First-principles data

Compound; Symmetry; System; Functional; Remark; Result; experiment
ordered Cd0.8Zn0.2Se0.2Te0.8; I-4m2, no. 119; -; DFT (PBEsol); -; lowest optical-branch frequency at the BZ center (negative for an imaginary mode) 29.58 cm-1; -
θ-Al2O3; C2/m; +1.12% shear strain between [100] and [010]; hybrid DFT (HSE06); -; calculated band gap E_g 6.59 eV; unstrained Al2O3 (θ, C2/m): band gap = 7.4 eV
PdTa; Pm-3m, no. 221; -; DFT (r2SCAN); -; volume 16.5 Å³ per atom; -
silver difluoride; Cmce, no. 64; +1% (010) biaxial strain; HSE06+D3(BJ); -; "density of electronic states g(E) within roughly 0.2 eV on either side of the Fermi level 0.379 states/eV per atom; strain-induced change in total energy 1.084 meV atom⁻¹; mean in-plane normal stress in the tension-positive convention 1.261 GPa"; -
Ni5Ga3; Cmmm; -; PBEsol+DMFT; -; "largest persistent d-electron local moment in the paramagnet 0.068 μ_B; instantaneous d-shell moment (maximum over sites) 0.995 μ_B; quasiparticle mass renormalisation 1.342"; -
beta-lithium orthotantalate; -; pressurized to 5 GPa; DFT (r2SCAN); -; "first-shell O bond distance (max.) 2.174 Å; relative volume change -4.209 %"; -
BaSrAl4O8; P-31m; -; hybrid DFT (HSE06); -; formation energy from the elements -3.21 eV per atom; -
NbSiV2; Ama2, no. 40; +0.5% (100) biaxial strain; DFT (r2SCAN); -; "density of electronic states g(E) within roughly 0.2 eV on either side of the Fermi level 1.284 states/eV per atom; strain-induced change in total energy 1.190 meV atom⁻¹; mean in-plane normal stress in the tension-positive convention 1.821 GPa"; -
C5H7N3O3; P21/c; at 6 GPa; rVV10; -; volume 7.5 Å³ per atom; C5H7N3O3 (P21/c) at ambient pressure: volume = 9.42 Å³/atom (90 K, diffraction)
ZrGeO4; I41/a; -1.5% biaxial strain in the (001) plane; DFT (PBEsol); doubtful; reciprocal of the direction-averaged inverse hole effective mass 1.445 m₀; -
ordered Mg0.5Zn0.5S; Pmc2_1, no. 26; uniaxially strained by -2.4% along [010]; hybrid DFT (HSE06); -; "first-shell S bond distance (max.) 2.448 Å; average transverse strain 0.808 %"; -
IKNiO6; P312, no. 149; [0001] axis strained by +2.4%, remaining dimensions unchanged; vdW-DF-C09; doubtful; reciprocal of the direction-averaged inverse hole effective mass 4.251 m₀; -
AuSnZr; P6_3/mmc, no. 194; -; PET-OMAD-S (machine-learned potential); -; volume 19.9 Å³ per atom; -
AlNb2O8V; Cm, no. 8; antiferromagnetic order between adjacent (001) planes; DFT (r2SCAN); -; calculated band gap E_g 0.68 eV; -
Li3MgPt4Zn4; Cm, no. 8; -; DFT (PBEsol); -; formation energy from the elements -0.54 eV per atom; -
ordered Ba2CaSn0.5Ge0.5Te4; C2/m, no. 12; sheared by +1.5% between the [001] and [010] axes; hybrid DFT (HSE06); -; calculated minimum direct band gap 2.176 eV; -
LiZrRhPb; F-43m; -; DFT (PBEsol); -; formation energy from the elements -0.55 eV per atom; -
CuNi2Sn; P4/mmm, no. 123; -; revTPSS; doubtful: it includes the strain energy of another functional's geometry; formation energy from the elements -0.18 eV per atom; -
ordered CdS0.75Te0.125Se0.125; Pm, no. 6; -; LAK; -; calculated band gap E_g 0.79 eV; -
ordered HgTl2Se0.5Te0.5; P2/m, no. 10; -; DFT (r2SCAN); -; calculated band gap E_g 0.18 eV; -
InSTe; P2_1/c, no. 14; -; DFT (r2SCAN); -; calculated band gap E_g 0.00 eV; -
BaO3Ta; Pm-3m, no. 221; -; SevenNet-0 (machine-learned potential); -; formation energy from the elements -2.91 eV per atom; -
Co3IrSb4Ti4; P-43m, no. 215; -; DFT (PBEsol); doubtful: two programs disagree under PBEsol; "index of refraction at 589 nm 5.855; k at 589 nm 3.786"; -
LaLi5; F-43m, no. 216; -; hybrid DFT (HSE06); -; lowest optical-branch frequency at the BZ center (negative for an imaginary mode) 131.1 cm-1; -